Computed values

## ordered TiGe0.5Si1.5 (110) surface (C222_1, #20), t_film = 6.0 Å
PBEsol results
average DOS within approximately ±0.2 eV of the Fermi level: 0.785 states/eV per atom

## Ta3Al5 (P4/mmm, #123), Zn on the Al site (next to 8 Al and 4 Ta), 1 out of 20
PBE results
remark: doubtful: it includes the strain energy of another functional's geometry
substitution energy: 0.08 eV

## lithium indium telluride (11-20) surface (P3m1, #156), t_film = 9.0 Å
LDA results
E_vac − E_CBM: 4.59 eV

## wurtzite indium phosphide (10-10) surface, t_film = 10.9 Å
PBE results
calculated lowest direct band-gap energy E_dir: 0.963 eV
observed: InP (P63mc): band gap = 1.42 eV (nanostructure, 300 K, photoluminescence)

## 2H-tantalum disulfide (P6_3/mmc, #194), nanosheet, 1L
PBE+D3(BJ) results
enthalpy of formation: -1.06 eV per atom

## ordered Sn0.5Si0.5O2 (Pmmm, #47)
SCAN results
enthalpy of formation: -2.19 eV per atom

## 8H-silicon carbide
HSE06 results
calculated largest eigenvalue gap in the neighborhood of the Fermi level: 2.681 eV
calculated HOMO-LUMO energy gap ΔEHL: 2.681 eV
observed: band gap = 2.86 eV (8H, indirect, exciton gap)

## GaAl2P2As (P3m1, #156), Zn on the Al site (next to 3 As and 1 P), 1 out of 8
PBE results
remark: doubtful: it includes the strain energy of another functional's geometry
substitution energy: 1.22 eV

## FeCo3Ni4B4 (Amm2, #38)
LAK results
average DOS within approximately ±0.4 eV of the Fermi level: 0.596 states/eV per atom
DOS spin polarization near EF: -48.86 %
maximum spin magnetic moment on a single atom: 2.916 μB

## CdPtF6 (R-3), neutral Pt interstitial, 32-atom cell, from the pure elements
SevenNet-0 (machine-learned potential) results
defect formation enthalpy ΔHf: 2.27 eV

## zinc silicon nitride (11-20) surface (P3m1, #156), t_film = 4.6 Å
PBEsol results
surface energy γ: 1.49 J/m²

## copper (Fm-3m, #225)
r2SCAN results
length of lattice vector a: 3.577 Å
calculated density: 9.225 g/cm^3
average nearest-neighbor distance ⟨dNN⟩: 2.529 Å
minimum interatomic distance: 2.529 Å
observed: a = 3.615 Å (fcc), density = 8.9 g/cm³ (fcc, 298 K)

## HfZrCu (100) surface (I4mm, #107), t_film = 4.7 Å
PBE results
average DOS within approximately ±0.2 eV of the Fermi level: 1.313 states/eV per atom

## CaPd2As2 (100) surface (I4/mmm, #139), t_film = 6.4 Å
r2SCAN results
electron work function: 4.11 eV

## titanium dioxide (001) surface (Pnma, #62), t_film = 4.5 Å
Buckingham (force field) results
surface energy γ: 0.73 J/m²
observed: TiO2 (rutile, P42/mnm): mean surface energy = 2.2 J/m² (anhydrous surface)

## Sr4Zr2SnPbO12 (P4/m)
vdW-DF-cx results
electron band mass: 0.38 m0